{"compound": "2H-stannic sulfide", "space_group": "P-3m1, trigonal", "method": "vdW-DF2", "formation energy [eV atom⁻¹]": -0.35, "measured": "formation enthalpy = -153.6 kJ/mol (298 K)"}
{"compound": "B20 RuGe", "method": "rVV10", "formation energy [eV atom⁻¹]": -0.17}
{"compound": "tetragonal InAlP2", "space_group": "I-42d, tetragonal", "method": "DFT-r2SCAN", "formation energy [eV atom⁻¹]": -0.56}
{"compound": "otavite (CdCO3)", "space_group": "R-3c", "method": "vdW-DF2", "formation energy [eV atom⁻¹]": -1.46, "measured": "formation enthalpy = -751 kJ/mol (298 K)"}
{"compound": "orthorhombic Cs2HgSn3Se8", "space_group": "P212121, orthorhombic", "method": "revPBE", "remark": "it relaxed far from the starting structure", "formation energy [eV atom⁻¹]": -0.60}
{"compound": "tetragonal BaLa2ZnO5", "space_group": "I4/mcm, tetragonal", "method": "DFT-r2SCAN", "formation energy [eV atom⁻¹]": -3.07}
{"compound": "Ce7Ni3", "space_group": "P63mc", "method": "revPBE", "formation energy [eV atom⁻¹]": -0.18}
{"compound": "PbFCl-type barium fluoride chloride", "method": "BEEF-vdW", "formation energy [eV atom⁻¹]": -3.48}
{"compound": "defect chalcopyrite CdIn2Te4", "space_group": "I-4", "method": "RPBE", "formation energy [eV atom⁻¹]": -0.42}
{"compound": "tetragonal barium manganese arsenide", "space_group": "I4/mmm, tetragonal", "method": "DFT-PBEsol", "formation energy [eV atom⁻¹]": -0.61}
{"compound": "orthorhombic SrMgSnSe4", "space_group": "Fdd2, orthorhombic", "method": "optB88-vdW", "formation energy [eV atom⁻¹]": -1.16}
{"compound": "D022 vanadium trialuminide", "method": "MS2", "formation energy [eV atom⁻¹]": -0.30, "measured": "formation enthalpy = -111 kJ/mol (at 298 K, by calorimetry)"}
{"compound": "D023 zirconium trialuminide", "method": "DFT (LDA)", "formation energy [eV atom⁻¹]": -0.51, "measured": "formation enthalpy = -206.4 kJ/mol (D023 tetragonal (tI16), 298 K, solution calorimetry in liquid Al)"}
{"compound": "K3CdB5O10", "space_group": "P21/c", "method": "PBE+D3", "formation energy [eV atom⁻¹]": -2.27}
{"compound": "UO2", "space_group": "Fm-3m", "method": "r2SCAN+U", "formation energy [eV atom⁻¹]": -3.68, "measured": "formation enthalpy = -1085 kJ/mol, or -3.748 eV/atom (298 K)"}
{"compound": "TmPt2", "space_group": "Fd-3m", "method": "rVV10", "formation energy [eV atom⁻¹]": -1.06}
{"compound": "C16 Zr2Ni", "space_group": "I4/mcm, tetragonal", "method": "DFT-PBEsol", "formation energy [eV atom⁻¹]": -0.35, "measured": "formation enthalpy = -93.5 kJ/mol (by direct synthesis calorimetry)"}
{"compound": "rhombohedral LuFe2O4", "space_group": "R-3m, rhombohedral", "method": "vdW-DF2", "formation energy [eV atom⁻¹]": -2.33}
{"compound": "monoclinic CsBiGeS4", "space_group": "P21/c, monoclinic", "method": "rev-vdW-DF2", "formation energy [eV atom⁻¹]": -0.71}
{"compound": "La2O2(SO4)", "space_group": "C2/c", "method": "revPBE", "formation energy [eV atom⁻¹]": -2.54}
{"compound": "Cs2ZnGe3Se8", "space_group": "P212121", "method": "DFT (LDA)", "formation energy [eV atom⁻¹]": -0.62}
{"compound": "hexagonal Sc3In", "method": "optB86b-vdW", "formation energy [eV atom⁻¹]": -0.32}
{"compound": "Ti2Ga", "space_group": "P63/mmc", "method": "vdW-DF-cx", "formation energy [eV atom⁻¹]": -0.43, "measured": "formation enthalpy = -117 kJ/mol, or -0.404 eV per atom (give or take 0.015, by high-temperature direct synthesis calorimetry)"}
{"compound": "defect chalcopyrite mercury gallium sulfide", "method": "B3LYP", "formation energy [eV atom⁻¹]": -0.64}
{"compound": "orthorhombic RbPSe6", "space_group": "Pca21, orthorhombic", "method": "r2SCAN+rVV10", "formation energy [eV atom⁻¹]": -0.42}
{"compound": "full-Heusler Ru2HfSn", "method": "PET-OMATPES (a learned potential that was trained on r2SCAN), at its own relaxed structure and not DFT's", "formation energy [eV atom⁻¹]": -0.70}
{"compound": "hexagonal calcium zinc oxysulfide", "space_group": "P63mc, hexagonal", "method": "optB86b-vdW", "formation energy [eV atom⁻¹]": -2.01}
{"compound": "cubic zirconium dodecaboride", "space_group": "Fm-3m, cubic", "method": "HSE06+D3", "formation energy [eV atom⁻¹]": -0.25}
{"compound": "gamma′-tetrairon mononitride", "method": "rev-vdW-DF2", "formation energy [eV atom⁻¹]": -0.08, "measured": "formation enthalpy = -11.1 kJ/mol, or -0.023 eV/atom (roaldite, 298.15 K)"}
{"compound": "cubic dimagnesium germanide", "method": "optB86b-vdW", "formation energy [eV atom⁻¹]": -0.30, "measured": "formation enthalpy = -115 kJ/mol, or -0.398 eV/atom"}
{"compound": "YNiSi3", "space_group": "Cmmm", "method": "DFT-PBE", "formation energy [eV atom⁻¹]": -0.70}
{"compound": "hexagonal thorium disilicide", "space_group": "P6/mmm, hexagonal", "method": "revPBE", "formation energy [eV atom⁻¹]": -0.60, "measured": "formation enthalpy = -0.6015 eV/atom (hexagonal, 298 K)"}